DFT results

HSE predicts that a (11-20)-oriented surface of MgLa2MnO6 (R-3) (11.0 Å film) has a valence band maximum below the vacuum level of 7.0 eV.
r²SCAN+rVV10 gives a Bi_{Sb} center in Sr4SbTe3 (Pm-3m) (1 in 4) a substitutional energy of 0.3 eV.
WC gives a (100)-oriented surface of Pd2NiAu3Sn6 (C2/m) (10.8 Å film) (remark: doubtful: it includes the strain energy of another functional's geometry) a surface energy of 1.0 J/m2.
HSE gives a (100)-oriented surface of Nb5W4 (I4/mmm) (9.7 Å film) an electron work function of 3.9 eV.
r²SCAN predicts that a (110)-oriented surface of NbVRu2 (P4/mmm) (8.2 Å film) has an electron work function of 4.7 eV.
PBEsol+DMFT predicts that a Se_{O} center (3-fold site) in MgNi4O8 (R-3m) (1 in 16) (remark: not the ground state) has a maximum PM-phase persistent d-shell moment of 1.839 Bohr magnetons and a largest instantaneous d-shell magnetic moment of 1.884 Bohr magnetons.
GGA-PBEsol predicts that Mo3Ru5 (P-6m2) has an enthalpy of formation of 0.1 eV atom⁻¹.
HSE gives a neutral V_{O} center (site 4 of 5) in KNdW2O8 (C2/m) (24-atom cell) a calculated gap between the highest occupied and lowest unoccupied levels of 1.243 eV, a total spin magnetic moment of the cell of 6 Bohr magnetons and a largest on-site spin moment of 2.928 Bohr magnetons.
r²SCAN predicts that a (10-11)-oriented surface of IrCo (P-3m1) (6.6 Å film) has a D(E) averaged from about 0.2 eV below to about 0.2 eV above EF of 1.016 states/eV per atom, a spin polarization P close to the Fermi level of -18.30 % and a largest on-site spin moment of 2.162 Bohr magnetons.
r²SCAN gives a (010)-oriented surface of TiRuSi (Pnma) (5.9 Å film) an electron work function of 4.6 eV.
PET-MAD-S 1.6 (machine-learned potential) predicts that a (100)-oriented surface of Ag2InGaSe2Te2 (C2) (15.6 Å film) has a surface energy of 0.5 J/m2.
HSE predicts that a Se_{Ga} center in Ga2S2Te (I4_1md) (1 in 12) has a substitutional energy of 3.4 eV.
r²SCAN predicts that In2GaPSb2 (I-4m2) has a cell volume per atom of 30 Å3/atom.
SCAN+rVV10 predicts that Rb2MgCl2Br2 (I4/mmm) has a calculated largest Eg near the Fermi energy of 5.014 eV and a calculated gap between the highest occupied and lowest unoccupied levels of 5.014 eV.
GGA-PBEsol predicts that Zn substituting for Ni in Rh7Ni (Fm-3m) (1 in 4) has a length of lattice vector a of 7.519 angstrom, a doped-site bond distance d_avg, averaged over the 12 nearest neighbours of 2.683 angstrom and a per-atom volume change ΔV/V0 of 0.530 %.
PET-OMat-S+D3(BJ) (machine-learned potential) predicts that a Sb_{Sn} center (8-fold site) in Sr5Sn3 (Fmmm) (1 in 12) has a substitutional energy of -0.8 eV.
rVV10 gives a Si_{Se} center (site 1 of 2) in TaSe2 (Cm) (1 in 24) a D(E) averaged from about 0.4 eV below to about 0.4 eV above EF of 0.542 states/eV per atom.
PET-MAD-S 1.6 (machine-learned potential) predicts that a (111)-oriented surface of L12 TiIr3 (8.9 Å film) has a surface energy of 2.7 J/m2.
HSE gives Pb substituting for Ag in Ag2GaAl4 (R-3m) (1 in 8) a substitutional energy of 1.4 eV.
HSE gives Ga2Te5 (I4/m) a calculated largest Eg near the Fermi energy of 1.641 eV and a calculated gap between the highest occupied and lowest unoccupied levels of 1.641 eV. As measured, Ga2Te5 (I4/m) has a smallest direct gap of 1.36 eV (film, optical absorption corrected for scattering).
GGA-PBEsol gives a (010)-oriented surface of Zr2CoS4 (Cm) (7.2 Å film) an electron work function of 4.5 eV.
GGA-PBEsol predicts that TaNbW4 (P-3m1) has a C33 of 418.3 GPa, a C44 of 132.2 GPa, a VRH Poisson's ratio of 0.311, a longitudinal sound velocity vl (polycrystalline) of 5.054 km/s, a transverse wave speed cT in a polycrystalline solid of 2.648 km/s and a θD from the mean sound velocity of 348.5 K.
DFT-LDA predicts that an As_{Sb} center (site 1 of 2) in In6AlP5Sb2 (P1) (1 in 4) (remark: doubtful: it includes the strain energy of another functional's geometry) has a substitutional energy of -0.4 eV.
HSE gives Te substituting for S in Y4SnN2S (P-6m2) (1 in 4) a substitutional energy of 2.5 eV.